{"formula": "monoclinic RbFeS2", "sg": "C2/m, no. 12", "case": "Te_S (2-fold site), 1 in 20", "xc": "HSE06", "computed widest gap near the Fermi level [eV]": 2.252, "computed gap between filled and empty levels [eV]": 2.252, "net spin moment of the cell [μB]": 0.000, "largest spin moment on one atom [μB]": 3.461}
{"formula": "wurtzite-derived MnGeN2", "xc": "HSE06", "computed widest gap near the Fermi level [eV]": 2.813, "computed gap between filled and empty levels [eV]": 2.813, "largest spin moment on one atom [μB]": 4.167, "experimental value": "band gap = 2.5 eV (powder, diffuse reflectance), ordered moment = 3.5 μB (for Mn, 298 K)"}
{"formula": "orthorhombic SrScCuSeTe2", "sg": "Cmcm, no. 63", "case": "neutral Sc_Sr, 36-atom cell", "xc": "HSE06", "computed widest gap near the Fermi level [eV]": 0.778, "computed gap between filled and empty levels [eV]": 0.000}
{"formula": "tetragonal Ba3SiO5", "sg": "I4/mcm, no. 140", "xc": "HISS", "computed widest gap near the Fermi level [eV]": 5.662, "computed gap between filled and empty levels [eV]": 5.662}
{"formula": "geikielite (MgTiO3)", "sg": "R-3", "case": "Cd substituting for Ti, 7.14% Cd", "xc": "PBEsol0", "computed widest gap near the Fermi level [eV]": 3.409, "computed gap between filled and empty levels [eV]": 2.477, "net spin moment of the cell [μB]": 2, "largest spin moment on one atom [μB]": 0.420, "experimental value": "undoped MgTiO3 (geikielite, R-3): band gap = 3.7 eV"}
{"formula": "β-PtO2", "sg": "Pnnm", "xc": "HSE06", "computed widest gap near the Fermi level [eV]": 1.866, "computed gap between filled and empty levels [eV]": 1.866, "experimental value": "PtO2 (P-3m1): band gap = 1.8 eV (nanostructure, quoted from Jin et al.)"}
{"formula": "monoclinic Sr2ScSbO6", "sg": "C2/m, no. 12", "case": "neutral Li_i, 30-atom cell", "xc": "HSE06", "computed widest gap near the Fermi level [eV]": 5.181, "computed gap between filled and empty levels [eV]": 0.000}
{"formula": "Mg2CdZn3S6", "sg": "Cm", "case": "neutral Cd interstitial, 24-atom cell", "xc": "HSE06", "computed widest gap near the Fermi level [eV]": 1.597, "computed gap between filled and empty levels [eV]": 1.316}
{"formula": "Na2AgTlCl6", "sg": "R3", "xc": "r²SCAN+rVV10", "computed widest gap near the Fermi level [eV]": 2.751, "computed gap between filled and empty levels [eV]": 1.141}
{"formula": "monoclinic In3Al4As4Sb3", "sg": "Cm, no. 8", "xc": "HSE06", "computed widest gap near the Fermi level [eV]": 0.339, "computed gap between filled and empty levels [eV]": 0.339}
{"formula": "RbZn2BO3Br2", "sg": "R32", "case": "Se substituting for Br, 1 in 8", "xc": "HSE06", "computed widest gap near the Fermi level [eV]": 2.788, "computed gap between filled and empty levels [eV]": 1.367, "net spin moment of the cell [μB]": 1, "largest spin moment on one atom [μB]": 0.531, "experimental value": "undoped RbZn2BO3Br2 (R32): optical gap = 5.79 eV (UV absorption edge)"}
{"formula": "cubic Hf3N4", "case": "Mn_Hf, 8.33% Mn", "xc": "DSH", "remark": "doubtful: the moment doesn't fit the electron count, so bands are partly filled on this k-mesh", "computed widest gap near the Fermi level [eV]": 0.217, "computed gap between filled and empty levels [eV]": 0.000, "net spin moment of the cell [μB]": 3.75, "largest spin moment on one atom [μB]": 4.036, "experimental value": "undoped Hf3N4 (I-43d): band gap = 2.05 eV (soft X-ray absorption and emission spectroscopy)"}